[rMS-RPBEl] LaLuO8V2 [I-4m2], +1% biaxial strain in the (001) plane, other dimensions held: ΔE vs. the undeformed cell = 1.504 meV atom⁻¹, average of the two in-plane principal stresses (tension taken as positive) = 2.220 GPa
[WC] MgSSe2Zn2 [P3m1]: average volume per atom = 18.2 Å³/atom
[r2SCAN meta-GGA] Hg2Mg5S6Se [Imm2]: mh* (harmonic average over directions) = 0.639 m_0
[RPA@r2SCAN] Cu3Ti [Fm-3m]: formation energy from the elements = -0.05 eV per atom
[GGA-PBEsol] ScAl2Si [I-4m2]: average volume per atom = 16.2 Å³/atom
[r2SCAN meta-GGA] half-Heusler CoSbTi, +0.8% biaxial strain in the (001) plane: ΔE vs. the undeformed cell = 2.058 meV atom⁻¹, average of the two in-plane principal stresses (tension taken as positive) = 2.508 GPa
[GGA-PBEsol] LiNaNb2O6 [R3]: low-frequency dielectric constant = 19.5
[MACE-MPA-0 (machine-learned potential)] AuSr2 [Pnnm]: formation energy from the elements = -0.56 eV per atom
[DFT-LDA] HRb [P63/mmc]: average volume per atom = 23.9 Å³/atom; vs measured: HRb (Fm-3m): volume 27.50 Å³/atom (diffraction)
[r2SCAN+D3(BJ)] SSe2TeZr2 [Cm], -1% uniaxial strain along [010]: electronic density of states near the Fermi level (within about 0.2 eV) = 0.070 states/eV per atom, ΔE vs. the undeformed cell = 0.884 meV atom⁻¹, uniaxial normal stress (compression negative) = -0.992 GPa
[rMS-RPBEl] MgNiY2 [P4/mmm] (remark: doubtful): mean Fermi velocity ⟨vF⟩ = 3.890 10⁵ m/s
[r2SCAN meta-GGA] L10 PtZn [P4/mmm], on the lattice of MnPt: mean nearest-neighbour distance = 2.717 Å, average distance from the Zn site to its 12 nearest neighbors = 2.758 Å
[GGA-PBEsol] Ca3GeS4 [Pmm2] (remark: doubtful): average ε∞ = 8.081, n∞ (orientational average) = 2.843
[rev-vdW-DF2+SOC] θ-MnN [I4/mmm], +0.8% biaxial strain in the (001) plane: magnetic moment per atom = 0.00 μB per atom
[r2SCAN meta-GGA] CuIn2IrMg4 [P-6m2]: average volume per atom = 19.3 Å³/atom
[GGA-PBEsol] Al4Ru2Sc3Ti3 [I4/mmm]: polycrystalline longitudinal elastic wave velocity vl = 6.170 km s⁻¹, transverse sound velocity vt of the polycrystalline aggregate = 3.233 km s⁻¹, Debye temperature derived from elastic moduli = 423.9 K
[optB88-vdW] Pt2Mo-type Ni2V [Immm], -0.8% biaxial strain in the (001) plane: electronic density of states near the Fermi level (within about 0.2 eV) = 0.848 states/eV per atom, mean Fermi velocity ⟨vF⟩ = 3.558 10⁵ m/s
[r2SCAN meta-GGA] InSbSe2 [Cm]: average volume per atom = 29.1 Å³/atom
[OFR2] MgSO4 [I-4], -1% uniaxial strain along [001]: theoretical smallest valence-to-conduction band gap at the same k-point = 5.766 eV
[r2SCAN meta-GGA] AsNaO4Zn [I-4], +1% uniaxial strain along [100]: cell parameter along the c axis = 7.608 Å, calculated density = 3.799 g/cm3, mean nearest-neighbour distance = 1.828 Å, smallest first-neighbour distance of oxygen = 1.692 Å, mean strain normal to the load axis = -0.588 %
[vdW-DF3-opt1] ordered Hg0.5Mg0.5Se [Pmc21], +1.2% biaxial strain in the (001) plane: ΔE vs. the undeformed cell = 1.828 meV atom⁻¹, average of the two in-plane principal stresses (tension taken as positive) = 0.899 GPa
[rev-vdW-DF2] 3R-S2W [R3m], at 3 GPa: average volume per atom = 17.0 Å³/atom; vs measured: S2W (R3m) at ambient pressure: volume 17.74 Å³/atom (diffraction)
[PET-OMat-S (machine-learned potential)] AlAs2In2N [I-4m2]: formation energy from the elements = -0.11 eV per atom
[SevenNet-0 (machine-learned potential)] GeIr2Pb [P-6m2]: max. Γ phonon freq. (computed cell) = 210.4 cm-1, E_mix (ref. IrPb and IrGe, both P63/mmc) = 55.45 meV atom⁻¹